Calculated properties

We ran LDA on tetragonal FeCo$_5$Al$_4$ (space group P4/mmm) and found that its near-Fermi-level density of states (DOS, window half-width ≈ 0.2 eV) is 0.499 states/eV per atom, its spin polarisation in the vicinity of the Fermi level is 1.11 %, its largest on-site spin moment is 2.677 Bohr magnetons, its MAE per atom (> 0 for easy axis) is 0.015 meV per atom, its magnetocrystalline anisotropy energy density (positive for an easy axis) is 0.211 MJ/m³ and its orbital moment of the most magnetic element is 0.071 Bohr magnetons. When NiGe (space group C2/m) (+0.5% biaxial strain in the (001) plane) is calculated with HSE, the near-Fermi-level density of states (DOS, window half-width ≈ 0.2 eV) is 0.243 states/eV per atom, the E$_{strained}$ − E$_{unstrained}$ is 0.549 meV per atom and the average of the two in-plane principal stresses (tension taken as positive) is 1.410 GPa. When tetragonal LaZnGa$_3$ (space group I-4m2) (+5.4% shear strain between [100] and [001]) is calculated with LDA, the near-Fermi-level density of states (DOS, window half-width ≈ 0.2 eV) is 0.270 states/eV per atom. When rutile-type RuO$_2$ is calculated with vdW-DF, the near-Fermi-level density of states (DOS, window half-width ≈ 0.2 eV) is 0.560 states/eV per atom. When rhombohedral Ti$_3$VC$_3$N (space group R3m) is calculated with GGA-PBEsol, the near-Fermi-level density of states (DOS, window half-width ≈ 0.2 eV) is 0.335 states/eV per atom, the polycrystalline shear modulus in the Voigt-Reuss-Hill approximation is 211.4 GPa, the isotropic Young's modulus in the Voigt–Reuss–Hill (VRH) scheme is 510.4 GPa, the second-order elastic constant C$_{11}$ is 564.5 GPa, the second-order elastic constant C$_{12}$ is 137.6 GPa and the second-order elastic constant C$_{13}$ is 167.6 GPa. When rhombohedral NaRuBiSbO$_6$ (space group R3) (+2.4% biaxial strain in the (0001) plane) is calculated with GGA-PBEsol, the near-Fermi-level density of states (DOS, window half-width ≈ 0.2 eV) is 0.444 states/eV per atom, the spin polarisation in the vicinity of the Fermi level is -96.72 %, the largest on-site spin moment is 0.800 Bohr magnetons, the E$_{strained}$ − E$_{unstrained}$ is 10.22 meV per atom and the average of the two in-plane principal stresses (tension taken as positive) is 5.277 GPa. When orthorhombic LaCoIr (space group Imma) is calculated with BLYP, the near-Fermi-level density of states (DOS, window half-width ≈ 0.2 eV) is 1.211 states/eV per atom. When tetragonal Zr$_3$W$_2$ (space group I4/mmm) (+0.8% uniaxial strain along [001]) is calculated with HSE, the near-Fermi-level density of states (DOS, window half-width ≈ 0.2 eV) is 0.878 states/eV per atom, the E$_{strained}$ − E$_{unstrained}$ is 0.207 meV per atom and the σ$_{uniaxial}$ (tensile > 0) is 0.645 GPa. We ran r²SCAN on tetragonal Mn$_4$NiAl$_5$ (space group P4/mmm) (+2% biaxial strain in the (100) plane) and found that its near-Fermi-level density of states (DOS, window half-width ≈ 0.2 eV) is 0.514 states/eV per atom, its spin polarisation in the vicinity of the Fermi level is -21.04 %, its largest on-site spin moment is 2.981 Bohr magnetons, its E$_{strained}$ − E$_{unstrained}$ is 8.546 meV per atom and its average of the two in-plane principal stresses (tension taken as positive) is 4.798 GPa. We ran r²SCAN on tetragonal Ni$_5$Ag$_4$ (space group I4/m) and found that its near-Fermi-level density of states (DOS, window half-width ≈ 0.2 eV) is 0.786 states/eV per atom, its spin polarisation in the vicinity of the Fermi level is -63.05 % and its largest on-site spin moment is 0.762 Bohr magnetons. When tetragonal Fe$_6$GaTl (space group P4/mmm) (-0.75% biaxial strain in the (001) plane) is calculated with GGA-PBEsol, the near-Fermi-level density of states (DOS, window half-width ≈ 0.2 eV) is 0.460 states/eV per atom, the spin polarisation in the vicinity of the Fermi level is -43.37 %, the largest on-site spin moment is 2.394 Bohr magnetons, the MAE per atom (> 0 for easy axis) is 0.077 meV per atom, the magnetocrystalline anisotropy energy density (positive for an easy axis) is 0.985 MJ/m³ and the orbital moment of the most magnetic element is 0.063 Bohr magnetons. When orthorhombic ordered HgGa$_{1.5}$Al$_{0.5}$In (space group Immm) is calculated with OFR2, the near-Fermi-level density of states (DOS, window half-width ≈ 0.2 eV) is 0.336 states/eV per atom. When rhombohedral TaNi$_4$ (space group R-3m) is calculated with WC, the near-Fermi-level density of states (DOS, window half-width ≈ 0.2 eV) is 1.559 states/eV per atom, the spin polarisation in the vicinity of the Fermi level is -50.61 % and the largest on-site spin moment is 0.613 Bohr magnetons. When hexagonal Co$_3$Si (space group P6$_3$/mmc) (-3% uniaxial strain along [1-100]) is calculated with r2SCAN+rVV10, the near-Fermi-level density of states (DOS, window half-width ≈ 0.2 eV) is 0.895 states/eV per atom, the E$_{strained}$ − E$_{unstrained}$ is 12.10 meV per atom and the σ$_{uniaxial}$ (tensile > 0) is -12.98 GPa. We ran vdW-DF2 on trigonal NbSn$_2$S$_6$ (space group P-31m) and found that its near-Fermi-level density of states (DOS, window half-width ≈ 0.2 eV) is 0.320 states/eV per atom. We ran HSE on rhombohedral SrIn (space group R-3m) (started as CuPt type) and found that its near-Fermi-level density of states (DOS, window half-width ≈ 0.2 eV) is 0.700 states/eV per atom, its average Fermi velocity is 5.675 10⁵ m/s, its second-order elastic constant C$_{11}$ is 32.75 GPa, its second-order elastic constant C$_{12}$ is 15.44 GPa, its second-order elastic constant C$_{13}$ is 13.58 GPa and its second-order elastic constant C$_{33}$ is 66.48 GPa. We ran r²SCAN on Zr4O2SbS (space group P-6m2) and found that its near-Fermi-level density of states (DOS, window half-width ≈ 0.2 eV) is 0.487 states/eV per atom. When TiAl3-type Pd$_3$In is calculated with WC, the near-Fermi-level density of states (DOS, window half-width ≈ 0.2 eV) is 0.442 states/eV per atom and the average Fermi velocity is 5.923 10⁵ m/s. We ran r2SCAN+rVV10 on C15 CaRh$_2$ and found that its near-Fermi-level density of states (DOS, window half-width ≈ 0.2 eV) is 1.014 states/eV per atom. When tetragonal MoFeIr$_2$ (space group P4/mmm) (+2.4% uniaxial strain along [001], other dimensions held) is calculated with HSE, the near-Fermi-level density of states (DOS, window half-width ≈ 0.2 eV) is 0.412 states/eV per atom, the average Fermi velocity is 5.094 10⁵ m/s, the E$_{strained}$ − E$_{unstrained}$ is 13.67 meV per atom and the σ$_{uniaxial}$ (tensile > 0) is 13.51 GPa. When hexagonal Sc$_3$Ir$_2$Ag$_3$ (space group P-62m) is calculated with LDA, the near-Fermi-level density of states (DOS, window half-width ≈ 0.2 eV) is 0.467 states/eV per atom. We ran rev-vdW-DF2 on monoclinic CuPbS$_3$ (space group P2$_1$/m) (on the lattice of CuGeS3) (remark: doubtful: a control may not isolate what it is meant to, or may not be quite as described) and found that its near-Fermi-level density of states (DOS, window half-width ≈ 0.2 eV) is 0.336 states/eV per atom. We ran GGA-PBEsol on orthorhombic TaRh$_2$B$_4$ (space group Immm) and found that its near-Fermi-level density of states (DOS, window half-width ≈ 0.2 eV) is 0.213 states/eV per atom, its polycrystalline shear modulus in the Voigt-Reuss-Hill approximation is 171.2 GPa, its isotropic Young's modulus in the Voigt–Reuss–Hill (VRH) scheme is 436.2 GPa, its VRH Poisson's ratio is 0.274, its longitudinal wave velocity of the polycrystalline aggregate is 7.098 km/s and its isotropic aggregate V$_S$ is 3.963 km/s. When cubic Fe$_3$Si (space group Fm-3m) is calculated with revTPSS, the near-Fermi-level density of states (DOS, window half-width ≈ 0.2 eV) is 0.718 states/eV per atom, the average Fermi velocity is 2.712 10⁵ m/s, the spin polarisation in the vicinity of the Fermi level is -8.96 % and the largest on-site spin moment is 2.495 Bohr magnetons. Experimentally, it has an ordered moment of 1.2 μB (for Fe). We ran HSE on tetragonal SrPd$_2$Si$_2$ (space group P4/nmm) (+3.38% shear strain between [001] and [110]) and found that its near-Fermi-level density of states (DOS, window half-width ≈ 0.2 eV) is 0.365 states/eV per atom. We ran GGA-PBEsol on ZnMnSi (space group P4/nmm) (remark: not the ground state) and found that its near-Fermi-level density of states (DOS, window half-width ≈ 0.2 eV) is 0.472 states/eV per atom, its spin polarisation in the vicinity of the Fermi level is -0.85 %, its polycrystalline shear modulus in the Voigt-Reuss-Hill approximation is 54.68 GPa, its isotropic Young's modulus in the Voigt–Reuss–Hill (VRH) scheme is 145.2 GPa, its second-order elastic constant C$_{11}$ is 207.5 GPa and its second-order elastic constant C$_{12}$ is 114.5 GPa. We ran OFR2 on tetragonal Ta$_2$Ni$_2$Au (space group P4/mbm) and found that its near-Fermi-level density of states (DOS, window half-width ≈ 0.2 eV) is 0.885 states/eV per atom. We ran vdW-DF-cx on monoclinic B$_4$N$_2$PSb (space group Cm) and found that its near-Fermi-level density of states (DOS, window half-width ≈ 0.2 eV) is 0.133 states/eV per atom. When cubic TiH$_2$ (-1% uniaxial strain along [110]) is calculated with r²SCAN, the near-Fermi-level density of states (DOS, window half-width ≈ 0.2 eV) is 0.386 states/eV per atom, the average Fermi velocity is 2.383 10⁵ m/s, the E$_{strained}$ − E$_{unstrained}$ is -3.132 meV per atom and the σ$_{uniaxial}$ (tensile > 0) is 0.952 GPa. We ran r²SCAN on Sr4Al5Si (space group Amm2) and found that its near-Fermi-level density of states (DOS, window half-width ≈ 0.2 eV) is 0.451 states/eV per atom, its polycrystalline shear modulus in the Voigt-Reuss-Hill approximation is 27.43 GPa, its isotropic Young's modulus in the Voigt–Reuss–Hill (VRH) scheme is 66.55 GPa, its VRH Poisson's ratio is 0.213, its longitudinal wave velocity of the polycrystalline aggregate is 5.092 km/s and its isotropic aggregate V$_S$ is 3.075 km/s. We ran r²SCAN on hexagonal La$_3$RhIn$_3$Sn$_2$ (space group P-62m) and found that its near-Fermi-level density of states (DOS, window half-width ≈ 0.2 eV) is 0.418 states/eV per atom. We ran r2SCAN+SOC on tetragonal Hf$_8$Si (space group I4/mmm) and found that its near-Fermi-level density of states (DOS, window half-width ≈ 0.2 eV) is 0.897 states/eV per atom.